DFT results

Formula & Symmetry & System & Method & Remark & Result & experiment \\
\hline
Cs2KGaF6 & Fm-3m & on the lattice of Rb2KGaF6 & GGA-PBEsol & - & computed lowest direct band-gap energy E$_{dir}$ 6.627 eV & - \\
layered LiNbO$_{2}$ & - & biaxial ε$_{∥}$ = +2.4%, (11-20) plane & HSE & - & computed lowest direct band-gap energy E$_{dir}$ 2.182 eV & - \\
ordered CrIn$_{0.5}$Ga$_{0.5}$O$_{4}$ & Imm2 & at the lattice parameters of Mo$_{2}$InGaO$_{8}$ & HSE & - & magnetic moment per atom 0.17 Bohr magnetons per atom & - \\
HfScAg$_{8}$ & P4/m & - & MACE-MPA-0 (machine-learned potential) & without LO-TO splitting & ω$_{max}$(Γ) 179 1/cm & - \\
Ta$_{2}$VCN$_{2}$ & Pm & - & GGA-PBEsol & - & lowest zone-center optical phonon frequency (negative if imaginary) 130.6 1/cm; electron-phonon coupling constant λ 0.365; electron mean free path λ (300 K) 7.207 nm & - \\
CoCu2In2 & P3m1 & - & GGA-PBEsol & - & magnetic moment per atom 0.13 Bohr magnetons per atom & - \\
ordered In$_{0.6}$Al$_{0.4}$Sb$_{0.2}$As$_{0.8}$ & R3m & - & PET-MAD-S 1.6 (machine-learned potential) & - & enthalpy of formation -0.39 eV/atom & - \\
SrBr2 & P42/mnm & - & r²SCAN & - & mean atomic volume 39.4 Å^3/atom & SrBr2 (P4/n): volume 32.22 Å³/atom (diffraction) \\
Ta4FeCo & I422 & - & SG4 & - & mean atomic volume 15.2 Å^3/atom & - \\
In4Al2NP5 & Pm & - & r²SCAN & without LO-TO splitting & ω$_{max}$(Γ) 500 1/cm & - \\
Sr$_{2}$Ir$_{2}$CdSi & P4mm & - & HSE & - & density of states N(E) averaged over approximately E$_{F}$ ± 0.4 eV 0.165 states/eV per atom & - \\
TaN & Pm-3m & at the lattice parameters of WN & DFT-LDA & - & density of states N(E) averaged over approximately E$_{F}$ ± 0.2 eV 0.684 states/eV per atom & - \\
Ga$_{2}$SbTeSe$_{3}$ & Cm & - & HSE & doubtful: the cell and its end members may not have kept one structure & mixing enthalpy with respect to I4/m Ga$_{2}$SbSe$_{4}$ and I4/m Ga$_{2}$SbTe$_{4}$ -2.214 meV/atom & - \\
InGa2BAsP3 & Cm & - & vdW-DF2 & doubtful: it includes the strain energy of another functional's geometry & enthalpy of formation -0.05 eV/atom & - \\
Nb$_{2}$CSb & R-3m & - & GGA-PBEsol & - & mean atomic volume 15.7 Å^3/atom & - \\
Be$_{3}$ZnSe$_{4}$ & P-43m & 7.5 GPa & HSE & - & lowest zone-center optical phonon frequency (negative if imaginary) 102.3 1/cm & - \\
In3Al2P3As2 & Imm2 & -2% biaxial strain in the (001) plane & HSE & - & computed bandgap 1.62 eV & - \\
BaY$_{2}$ZnSe$_{5}$ & I4/mcm & - & GGA-PBEsol & - & θ$_{D}$^el 253.3 K & - \\
CaSnBr$_{4}$ & C2/m & - & rVV10 & without LO-TO splitting & ω$_{max}$(Γ) 206 1/cm & - \\
WCu & P63/mmc & - & r2SCAN+SOC & - & enthalpy of formation 1.22 eV/atom & - \\
SbSI & C2/m & - & DFT-LDA & - & lowest zone-center optical phonon frequency (negative if imaginary) 53.29 1/cm & - \\
FrRbK2OI2 & I4mm & - & PET-MAD-S 1.6 (machine-learned potential) & without LO-TO splitting & ω$_{max}$(Γ) 259 1/cm & - \\
MgNb$_{2}$O$_{6}$ & C2/m & - & HLE17 & - & computed lowest direct band-gap energy E$_{dir}$ 4.009 eV & MgNb2O6 (Pbcn): optical gap 4.2 eV (single crystal, 15 K, optical absorption edge) \\
Cu3N & Pm-3m & +2.4% biaxial strain in the (110) plane, other dimensions held & GGA-PBEsol & doubtful: the gap is so narrow that the bands may be crossed or inverted & computed bandgap 0.14 eV & unstrained Cu3N (anti-ReO3, Pm-3m): optical gap 1.92 eV (UV-vis absorption) \\
MgCd$_{2}$Zn$_{3}$Te$_{6}$ & P3m1 & - & mBEEF & - & enthalpy of formation -0.60 eV/atom & - \\
Zr$_{2}$CoNi & P2$_{1}$/m & biaxial ε$_{∥}$ = +0.5%, (001) plane & EAM (force field) & doubtful: it relaxed to a cell whose proportions differ from the given one's by over 8% & lowest zone-center optical phonon frequency (negative if imaginary) 39.35 1/cm & - \\
ordered Ti$_{0.75}$Hf$_{0.25}$ & P6$_{3}$/mmc & - & HISS & - & density of states N(E) averaged over approximately E$_{F}$ ± 0.4 eV 0.625 states/eV per atom; Γ-point frequency of the computational cell's topmost phonon branch 274.5 1/cm & - \\
Ba$_{2}$SrCa$_{3}$Mg$_{6}$ & C2/m & - & SevenNet-0 (machine-learned potential) & - & G$_{VRH}$ 8.48 GPa; Hill-averaged Young's modulus 22.16 GPa; Γ-point frequency of the computational cell's topmost phonon branch 154.2 1/cm; mixing enthalpy with respect to P4/mmm BaCaMg$_{2}$ and P4/mmm SrCaMg$_{2}$ -0.484 meV/atom; VRH Poisson's ratio 0.307; longitudinal sound velocity v$_{l}$ (polycrystalline) 3.530 km s⁻¹ & - \\
ordered In$_{0.5}$Al$_{0.5}$P$_{0.75}$As$_{0.25}$ & R3m & - & HISS & - & computed lowest direct band-gap energy E$_{dir}$ 2.182 eV & - \\
Y$_{2}$AgAuTe & P-6m2 & 1.5 GPa & r²SCAN & - & lowest zone-center optical phonon frequency (negative if imaginary) 46.40 1/cm & - \\
Fr$_{2}$Ag$_{3}$Cl$_{5}$ & C2/m & - & HSE & - & mean first-shell distance at the Ag site 2.825 Å & - \\
BeZn$_{4}$Se$_{3}$Te$_{2}$ & Imm2 & - & GGA-PBEsol & doubtful & ε$_{s}$ 10.5 & - \\